At the r2SCAN level, Mn₃Pd₄ (#139) shows a volume of 14.8 A^3/atom. According to r2SCAN+U+rVV10, rock-salt nickel oxide has a volume of 9.1 A^3/atom. Experimentally, it has a volume of 9.12 Å³/atom (diffraction). At the r2SCAN+U level, Sr₁₆Co₇Nb₈SbO₄₈ (#12) shows a volume of 12.5 A^3/atom. At the r2SCAN level, Y2Ge2O7 (P21/c) shows a volume of 14.0 A^3/atom. When Y2Ge2O7 (P41212) is measured, the volume is 13.02 Å³/atom (diffraction). According to HSE06, Sr₂Si₅N₈ (#31) has a volume of 12.1 A^3/atom. At the r2SCAN+rVV10 level, AgS₂ (#14) shows a volume of 22.1 A^3/atom. According to r2SCAN, Ca₆GeO₈ (#225) has a volume of 13.8 A^3/atom. At the HSE06 level, Sr3Al2O6 (R-3) shows a volume of 15.3 A^3/atom. According to r2SCAN, Mg₈V₅O₁₆ (#1) has a volume of 10.1 A^3/atom. According to r2SCAN, Cd2Nb2O7 (Fd-3m) has a volume of 12.7 A^3/atom. Experiment gives it a volume of 12.67 Å³/atom (diffraction). According to HSE06, Cu₂Al₂Te₃S (#5) has a volume of 25.1 A^3/atom. According to HSE06, Bi₃SbS₆ (#11) has a volume of 27.1 A^3/atom.